r2SCAN+D3(BJ) predicts that Se2I2BrCl [P1, no. 1] has a mean distance from Br to its nearest neighbour of 2.929 Å.
HSE06 predicts that manganese copper phosphide (MnCuP4) [P2/m, no. 10] (remark: without LO-TO splitting) has a top optical phonon of 488 cm-1.
HSE03 gives TaTiNb4Si4 [P4/m] (+1% biaxial strain in the (001) plane, other dimensions held) a calculated band gap of 0.00 eV.
r2SCAN gives scandium sulfide (Sc2S3) [R-3c, no. 167] ((11-20) plane strained biaxially by +0.8%) a volume of 21.4 Å³/atom.
PBEsol gives sodium silver gold fluoride (Na3Ag2AuF6) [C2/m, no. 12] ((001) plane strained biaxially by -1.6%) a lowest optical phonon at the zone centre (negative if imaginary) of 41.28 cm⁻¹, a mean electronic relative permittivity of 3.607 and a long-wavelength refractive index (mean over directions) of 1.899.
SG4 gives In3GaSbAs3 [Amm2, no. 38] ((100) plane strained biaxially by +3.6%) (remark: without LO-TO splitting) a top optical phonon of 210 cm-1.
optB86b-vdW predicts that tungsten ruthenium silicide (WRu3Si2) [P4/mmm, no. 123] has a calculated band gap of 0.00 eV.
optPBE-vdW predicts that Hg3Se2Te [P3m1] has an energy of formation of -0.09 eV/atom.
LDA predicts that ZnSiPAs [I212121, no. 24] has an energy of formation of -0.24 eV/atom.
r2SCAN gives CsYCdBr6 [P312] an energy of formation of -1.91 eV/atom.
r2SCAN predicts that ordered CdSe0.6Te0.4 [Imm2, no. 44] has a lowest optical phonon at the zone centre (negative if imaginary) of 30.28 cm⁻¹.
PBEsol gives Zn2GeO4 [Imma] a volume of 10.5 Å³/atom. Experimentally, Zn2GeO4 (R-3) has a volume of 13.41 Å³/atom (diffraction).
optB88-vdW predicts that InScGe2O7 [C2, no. 5] (remark: doubtful: it includes the strain energy of another functional's geometry) has an energy of formation of -2.16 eV/atom.
LDA gives BTeF [R3m, no. 160] a bulk modulus of 35 GPa.
MACE-MPA-0+D3(BJ) (machine-learned potential) predicts that potassium lithium oxide (KLiO) [F-43m, no. 216] has an energy of formation of -1.23 eV/atom.
GLLB-SC gives strontium titanium fluoride (SrTiF6) [R-3m, no. 166] ((0001) plane strained biaxially by -1.5%) a calculated band gap of 7.43 eV.
rVV10 gives InSbSSe2 [P3m1, no. 156] a hole mass (harmonic mean over directions) of 0.424 m_e, a shear modulus (Hill average) of 11.49 GPa, a Young's modulus (Hill average) of 31.29 GPa, an elastic constant C11 of 71.99 GPa and an elastic constant C12 of 40.49 GPa.
HSEsol predicts that Pt10GaSn intermetallic [P-1, no. 2] has a density of states within about 0.4 eV of the Fermi level of 0.560 states/eV per atom and an energy of mixing from Pt5Sn and Pt5Ga in the C2/m structure of 3.574 meV/atom.
MACE-MPA-0 (machine-learned potential) predicts that ordered Ge0.625Si0.375 [Pm, no. 6] has an energy of formation of 0.02 eV/atom.
r2SCAN predicts that MgHf3N4 [Pm-3m] has an energy of formation of -1.82 eV/atom.
r2SCAN predicts that TlMgBiBr6 [P312] has a volume of 35.8 Å³/atom.
HSE06 gives rhodium gallium germanide (Rh2Ga2Ge) [P-3m1, no. 164] an energy of formation of -0.66 eV/atom.
rVV10 predicts that Sc2BiSbSe4Te2 [Cm, no. 8] has a calculated band gap of 0.71 eV.
r2SCAN predicts that AgAl2S3I [Cm, no. 8] has a static permittivity of 7.0.